{"formula": "tetragonal YNi2B2C", "sg": "I4/mmm", "xc": "AM05", "theoretical energy gap [eV]": 0.00, "observed": "band gap 0 eV (a metal, no gap)"}
{"formula": "ZrTaCSi", "sg": "R3m", "xc": "AM05", "DOS near E_F (about ±0.2 eV) [states/eV per atom]": 0.638, "average band velocity magnitude at E_F [10⁵ m/s]": 4.087}
{"formula": "BaSrTi2O6", "sg": "Imm2", "xc": "PBEsol", "mean atomic volume [Å³/atom]": 12.3}
{"formula": "cubic RuCoAg2", "sg": "Fm-3m", "xc": "WC", "total magnetic moment per atom [μ_B/atom]": 0.84}
{"formula": "orthorhombic GaAl5As6", "sg": "Pmm2", "case": "uniaxial strain ∥ [010]: -1%", "xc": "PET-OMAD-S (machine-learned potential)", "mean atomic volume [Å³/atom]": 22.8}
{"formula": "orthorhombic HfSn3O8", "sg": "C222", "xc": "r²SCAN+D3(BJ)-ATM", "average electronic part of the relative permittivity": 3.758, "direction-averaged n(0)": 1.939}
{"formula": "tetragonal LiLuO2", "sg": "I41/amd", "xc": "PW91", "mean atomic volume [Å³/atom]": 12.2}
{"formula": "Sn4Se3Te", "sg": "P4mm", "case": "on the lattice of Pb4Se3Te", "xc": "HSE06", "theoretical energy gap [eV]": 0.43}